{"compound": "tin nitride", "space_group": "I-43d", "method": "PET-OMAD-S (machine-learned potential)", "wavenumber of the lowest-lying optical phonon at the Brillouin zone centre (negative if imaginary) [cm^-1]": 77.86}
{"compound": "CdHgBr4", "space_group": "P-4m2", "method": "PET-OMat-S+D3(BJ) (machine-learned potential)", "volume [A^3/atom]": 33.1}
{"compound": "In2PAs", "space_group": "P-4m2", "system": "+2% equibiaxial strain in (001)", "method": "DFT (LDA)", "strain along the (001) plane normal [%]": -2.250}
{"compound": "Ni4N", "space_group": "Pm-3m", "system": "-0.5% biaxial strain in the (110) plane", "method": "DFT (LDA)", "DOS within ~0.2 eV of EF [states/eV per atom]": 1.543, "spin polarisation near the Fermi level [%]": -31.82, "maximum local spin moment [μ_B]": 0.555, "strain energy [meV per atom]": 0.509, "average in-plane stress (tensile positive) [GPa]": -1.538}
{"compound": "TiMoSe4", "space_group": "P-6m2", "system": "with the lattice vectors of WMoSe4", "method": "PBE+D3(BJ)", "average distance from each atom to its closest neighbor [angstrom]": 2.525, "mean bond length between the Ti site and its 6 nearest neighbours [angstrom]": 2.523}
{"compound": "CuAlCr4S8", "space_group": "F-43m", "system": "+1% equibiaxial strain in (111)", "method": "DFT (LDA)", "maximum local spin moment [μ_B]": 3.022, "observed": "unstrained CuAlCr4S8 (F-43m): ordered moment = 2.2 μB (for Cr, 2 K, powder neutron diffraction)"}
{"compound": "Zn2SSe", "space_group": "P3m1", "system": "under biaxial strain of +2% in the (0001) plane, other dimensions fixed", "method": "DFT-PBEsol", "computed direct gap Eg,dir [eV]": 1.196}
{"compound": "W3MoS8", "space_group": "Imm2", "system": "+2% equibiaxial strain in (010)", "method": "DFT-PBE", "me* [mₑ]": 0.53}
{"compound": "Ga2TeSe", "space_group": "P42/mcm", "method": "DFT-PBE", "energy relative to the Fmmm ordering [meV per atom]": -1.458}
{"compound": "rutile tin dioxide", "space_group": "P42/mnm", "system": "+2% equibiaxial strain in (001)", "method": "SevenNet-l3i5 (machine-learned potential)", "remark": "without LO-TO splitting", "top zone-centre optical mode [cm^-1]": 691, "observed": "unstrained SnO2 (rutile, P42/mnm): highest zone-centre phonon = 779.2 cm⁻¹ (powder, Raman)"}
{"compound": "HfSiO", "space_group": "P4/nmm", "method": "DFT-PBEsol", "wavenumber of the lowest-lying optical phonon at the Brillouin zone centre (negative if imaginary) [cm^-1]": 108.2}
{"compound": "sodium lanthanum titanate", "space_group": "I-42m", "method": "MACE-MPA-0 (machine-learned potential)", "remark": "without LO-TO splitting", "top zone-centre optical mode [cm^-1]": 807}
{"compound": "Mg2LiSc3In2", "space_group": "P-4m2", "method": "DFT-PBE", "formation enthalpy [eV atom⁻¹]": -0.28}
{"compound": "TiFePb", "space_group": "P-62m", "system": "at 2 GPa", "method": "DFT (LDA)", "DOS within ~0.2 eV of EF [states/eV per atom]": 0.943, "spin polarisation near the Fermi level [%]": -45.23, "maximum local spin moment [μ_B]": 1.929}
{"compound": "Cu6SeTe5", "space_group": "Cm", "method": "DFT-PBEsol", "average first-shell bond length around the Te site [angstrom]": 2.561}
{"compound": "SnZnSeTe", "space_group": "Pm", "method": "PET-OMat-S (machine-learned potential)", "volume [A^3/atom]": 31.1}